UGeTe (I4/mmm): theory against experiment

### Lattice constant c
| source | value | notes |
|---|---|---|
| measured | 17.601 Å | tetragonal |
| measured | 17.599 Å | X-ray powder diffraction |
| PBEsol | 16.86 Å | calculated |